VNb₄TaN₆ (P6̄) was studied in DFT-r2SCAN, where its E_form equals -1.3 eV atom⁻¹.

Within HSEsol, a 2D sheet of ordered WS₁.₅Se₀.₅ (Pmc2₁) (2 layers) (remark: doubtful) is found to have an electron affinity of 4.2 eV.

Pt₄ZnAu (Pm) was studied in PET-OMAD-S (machine-learned potential), where its mean atomic volume equals 15 Å3/atom.

Within DFT-PBEsol, the (001) surface of rock-salt YSe (Fm-3m) (11.4 Å film) is found to have an avg. NN distance r_NN of 2.845 angstrom, a film thickness t from the outermost nuclear positions of 9.198 angstrom and a shortest interatomic distance of 2.806 angstrom.

A 2D sheet of ordered Sn₀.₅Ge₀.₅S (P2₁/m) (2 layers) was studied in rev-vdW-DF2, where its E_vac − E_VBM equals 4.9 eV.

Experiment gives Ti (P63/mmc) a plasma energy of 2.52 eV (Drude fit by eye to infrared optical constants). Within DFT-PBEsol, titanium (Cmcm) is found to have a DOS near E_F (about ±0.4 eV) of 1.205 states/eV per atom, a direction-averaged Drude plasma frequency of 3.952 eV and a ρ_0λ averaged over transport directions of 11.29 10⁻¹⁶ Ω m².

the CoPtOSe(112̄0) surface (R3m) (7.9 Å film) was studied in PBE+U, where its work function equals 5.0 eV.

Si substituting for Ge in Mg2TiGeO6 (R3) (1 in 4) was studied in DFT-r2SCAN, where its substitution energy E_sub equals -3.0 eV.